(10-10)-oriented wurtzite aluminum arsenide surface, 6.9 Å thick layer
functional: GGA-PBE
specific surface energy: 0.61 J/m^2

ordered InP0.2As0.8 (space group Cm, no. 8), neutral P on the In site (site 3 of 5), 30 atoms per supercell
functional: r²SCAN
remark: doubtful
total spin magnetic moment of the cell: 0.223 Bohr magnetons
largest on-site spin moment: 0.028 Bohr magnetons

Tl2Rb2BrCl5 (space group I4mm, no. 107)
functional: GGA-PBEsol
V/N: 34.8 Å³/atom

beta-lithium gallate
functional: GGA-PBEsol
calculated largest spacing between adjacent energy levels near the Fermi level: 3.258 eV
calculated gap between the highest occupied and lowest unoccupied levels: 3.258 eV
experimental value: band gap 5.2 eV

ordered Ta0.25Nb0.75C (space group P-6m2, no. 187)
functional: GGA-PBE
average DOS within approximately ±0.4 eV of the Fermi level: 0.394 states/eV per atom

ScBS3 (space group I-4m2)
functional: MACE-MPA-0 (machine-learned potential)
ΔEf: -0.94 eV/atom

(110)-oriented aluminum nitride surface (space group Fm-3m, no. 225), 7.2 Å thick layer
functional: GGA-PBEsol
electron affinity χ: 3.79 eV
experimental value: AlN (wurtzite, P63mc): electron affinity 1.9 eV (298 K)

MnRh2Pd2In intermetallic (space group Pm, no. 6)
functional: GGA-PBEsol
ΔEf: -0.22 eV/atom

ordered Hf0.5Zr0.5O2 (space group Pc, no. 7), neutral vacancy on the Zr sublattice, 24 atoms per supercell
functional: GGA-PBE
remark: doubtful
total spin magnetic moment of the cell: 4 Bohr magnetons
largest on-site spin moment: 0.727 Bohr magnetons

SnTiHfSiO8 (space group I-4m2, no. 119)
functional: GGA-PBEsol
orientationally averaged effective hole mass (harmonic average): 1.405 m_0
maximum phonon frequency at Γ (simulation cell): 974.2 cm⁻¹

Mo3Se2S4, two-dimensional (2D) nanosheet
functional: r2SCAN+rVV10
calculated energy band gap: 1.69 eV

TaFe2 intermetallic (space group Fd-3m, no. 227), neutral vacancy on the Fe sublattice, 24 atoms per supercell
functional: GGA-PBEsol
average outward displacement of the defect's nearest neighbors: -0.075 Å
displacement d_max of the most displaced host atom: 0.081 Å

Sb4SSe3I4 (space group Pm, no. 6), neutral vacancy on the Se sublattice (site 2 of 3), pure-element reservoirs, 24-atom supercell
functional: SevenNet-0+D3(BJ) (machine-learned potential)
E_form: 1.23 eV

rock-salt SnTe (space group Fm-3m), (001) surface, 6.3 Å film
functional: GGA-PBEsol
average nearest-neighbor distance: 2.897 Å
z_max − z_min of the slab's atomic positions: 3.177 Å
shortest interatomic distance d_min: 2.897 Å

palladium indium arsenide Pd5InAs (space group P4/mmm, no. 123), neutral As self-interstitial, 28 atoms per supercell
functional: GGA-PBEsol
displacement d_max of the most displaced host atom: 0.106 Å

InSbSeTe2 (space group R3m), sheet, 2 layers
functional: revPBE+D3
remark: doubtful
electron affinity χ: 5.02 eV

Hf3Ge4Si2 (space group C222)
functional: GGA-PBEsol
crystallographic density Dx: 9.677 g/cm3
average nearest-neighbor distance: 2.700 Å
unit-cell parameter a: 5.022 Å
b-axis lattice constant: 8.683 Å
c-axis length: 6.943 Å
mean nearest-neighbour (NN) distance of hafnium for a coordination number of 10: 2.834 Å

(10-10)-oriented wurtzite boron phosphide surface, 11.1 Å thick layer
functional: GGA-PBE
calculated Eg (direct): 1.514 eV
experimental value: BP (F-43m): smallest direct gap 4.25 eV (film, photo- and electroreflectance)

titanium platinum aluminum arsenide Ti2Pt2AlAs (space group Pmn2_1, no. 31)
functional: GGA-PBEsol
unit-cell parameter a: 3.851 Å
b-axis lattice constant: 6.379 Å
c-axis length: 7.517 Å

(11-20)-oriented PbGe2C surface (space group P-6m2, no. 187), 9.8 Å thick layer
functional: r²SCAN
remark: doubtful: it includes the strain energy of another functional's geometry
specific surface energy: 0.72 J/m^2

MoWGe2Si2 (space group C2/m, no. 12)
functional: PET-MAD-S 1.6 (machine-learned potential)
remark: without LO-TO splitting
top zone-centre optical mode: 372 cm⁻¹

(110)-oriented ZrGeSi surface (space group F222, no. 22), 4.4 Å thick layer
functional: DFT-LDA
specific surface energy: 1.74 J/m^2

SnGe (space group F-43m)
functional: DFT-LDA
average DOS within approximately ±0.4 eV of the Fermi level: 0.044 states/eV per atom
G_Hill: 36.84 GPa
Young's modulus (Voigt–Reuss–Hill average): 90.54 GPa
C11: 91.53 GPa
C12: 37.71 GPa
C44: 45.46 GPa

(110)-oriented BTaO4 surface (space group I4_1/amd, no. 141), 8.8 Å thick layer
functional: GGA-PBEsol
specific surface energy: 1.71 J/m^2

calcium germanide CaGe (space group Cmcm, no. 63)
functional: r²SCAN
ΔEf: -0.76 eV/atom

ordered GeS0.5Se1.5 (space group C2, no. 5), Br at the Se position (site 1 of 2), doped at 1 in 18, biaxially strained by +2% in the (100) plane (tetragonal {001})
functional: GGA-PBE
energy of substitution: 0.47 eV

MgCdZn2O4 (space group Amm2), (010) surface, 11.8 Å film
functional: SevenNet-l3i5 (machine-learned potential)
specific surface energy: 2.06 J/m^2

hafnium zirconium niobium nitride HfZrNbN3 (space group Imm2, no. 44), (010) facet, 8.9 Å thick layer
functional: GGA-PBEsol
work function φ: 2.50 eV

Ag2ClBr (space group R-3m), (11-20) surface, 7.9 Å film
functional: PET-MAD-S 1.6 (machine-learned potential)
specific surface energy: 0.33 J/m^2

magnesium zinc oxide MgZn5O6 (space group P3m1, no. 156), N at the O position (site 2 of 6), on 1 of 18 sublattice sites
functional: GGA-PBEsol
unit-cell parameter a: 3.239 Å
c-axis length: 15.64 Å
average distance from the dopant site to its 4 nearest neighbors: 1.929 Å
per-atom volume change ΔV/V0: -0.111 %

Zr4Hf4SiCN6 (space group P2/m, no. 10)
functional: MACE-MPA-0 (machine-learned potential)
ΔEf: -1.42 eV/atom

Bi2Sb2Se3Te3 (space group P-1), neutral Te-on-Bi antisite, 30-atom cell, from the pure elements
functional: r2SCAN+D4
remark: doubtful: it includes the strain energy of another functional's geometry
E_form: 1.55 eV